Compound & Space group & System & Method & Remark & Result & measured \\
\hline
Mg2CuZnO4 & Amm2 & - & MACE-MPA-0 (machine-learned potential) & - & bulk modulus 107 GPa & - \\
Ba2ScTaO6 & Pmm2 & +3% strain along the [100] axis, no transverse cell relaxation & DFT (PBE) & - & E_strained − E_unstrained 10.52 meV/atom; uniaxial stress (tension positive) 7.599 GPa & - \\
orthorhombic platinum silicide & Pnma & uniaxial strain ∥ [001]: +1% & DFT (PBEsol) & - & lattice parameter along the a axis 5.577 Å; unit cell dimension b 3.592 Å; unit-cell parameter c 5.987 Å; density ρ 12.36 g cm⁻³; mean nearest-neighbour (NN) spacing 2.427 Å; shortest bond length from Pt to its first coordination sphere 2.427 Å & PtSi (Pnma): a = 5.595, b = 3.603, c = 5.932 Å (diffraction, on the paper's own axes); unstrained PtSi (MnP type, Pnma): density 12.4 g/cm³ \\
Al3BiAs2O12 & C2 & - & DFT (PBE) & - & Bi-site bond length averaged over the 4 nearest neighbours 2.013 Å & - \\
TaMoN2 & P-3m1 & - & MACE-MPA-0 (machine-learned potential) & - & bulk modulus 378 GPa & - \\
In2GaAs2Sb & P3m1 & strained +1.8% in shear between [1-100] and [0001] & r2SCAN meta-GGA & - & density of states N(E) averaged over approximately E_F ± 0.2 eV 0.042 states/eV per atom & - \\
IrNi & Cmmm & - & r2SCAN meta-GGA & - & density of states N(E) averaged over approximately E_F ± 0.2 eV 1.593 states/eV per atom; average v_F 3.244 10⁵ m/s & - \\
Al3B5N8 & Pm & 2 GPa & HSE06@PBE & - & calculated bandgap 2.73 eV & - \\
Mn2AuSi & P4/mmm & - & DFT (PBE) & - & density of states N(E) averaged over approximately E_F ± 0.4 eV 0.673 states/eV per atom; maximum local spin moment 2.407 μ_B & - \\
Mg3Cd4SeTe6 & Cm & +1% biaxial strain in the (001) plane & DFT (PBEsol) & - & lattice parameter along the a axis 15.13 Å; unit cell dimension b 4.575 Å; unit-cell parameter c 13.36 Å; density ρ 4.929 g cm⁻³; mean nearest-neighbour (NN) spacing 2.742 Å; shortest bond length from Cd to its first coordination sphere 2.654 Å & - \\
LaIrSi3 & I4mm & (110) in-plane biaxial strain of -1.5% & vdW-DF-cx & - & density of states N(E) averaged over approximately E_F ± 0.2 eV 0.326 states/eV per atom; E_strained − E_unstrained 6.130 meV/atom; average in-plane stress (σ_xx + σ_yy)/2 (tensile > 0) -3.659 GPa & - \\
Bi2O3 & Fdd2 & - & DFT (PBE) & doubtful: it includes the strain energy of another functional's geometry & formation energy per atom -1.09 eV per atom & Bi2O3 (P21/c): formation enthalpy -137.1 kcal/mol (291 K) \\